First-principles data

PBEsol gives monoclinic Mg₂Si₂PSbAs₂ (#5) (-1.5% (001) biaxial strain) an average volume per atom of 23.6 Å³ per atom. revM06 predicts that tetragonal SrSiN₂ (#122) has an average volume per atom of 13.1 Å³ per atom. Experimentally, SrSiN2 (P21/c) has a volume of 13.71 Å³/atom (150 K, diffraction). r2SCAN predicts that tetragonal LaVO₄ has an average volume per atom of 15.2 Å³ per atom. In the lab, LaVO4 (P21/c) shows a volume of 13.91 Å³/atom (diffraction). PBEsol predicts that trigonal K₂CuIrH₆ (#164) has an average volume per atom of 13.6 Å³ per atom. PET-OMAD-S (machine-learned potential) gives orthorhombic InAlPAs (#25) an average volume per atom of 24.0 Å³ per atom. PBEsol predicts that tetragonal FeNi₂CuN (#123) has an average volume per atom of 10.2 Å³ per atom. rVV10 gives rhombohedral Cu₂TeBr₆ (#148) an average volume per atom of 28.6 Å³ per atom. r2SCAN predicts that orthorhombic Mo₂CoB₂ (#71) (+1% (001) biaxial strain) has an average volume per atom of 10.3 Å³ per atom. vdW-DF2 gives tetragonal MgLa₃Y₂ (#123) an average volume per atom of 35.9 Å³ per atom. PBEsol gives orthorhombic SrIn₂O₄ (#62) (-1% (010) biaxial strain) an average volume per atom of 13.0 Å³ per atom. Measurements on unstrained SrIn2O4 (Pnma) find a volume of 13.10 Å³/atom (diffraction). PET-OMat-S (machine-learned potential) gives trigonal GaAlNAs (#156) (3 GPa) an average volume per atom of 16.5 Å³ per atom. SCAN+rVV10 gives cubic Mg₃ZnO₄ (#221) (5 GPa) an average volume per atom of 9.0 Å³ per atom.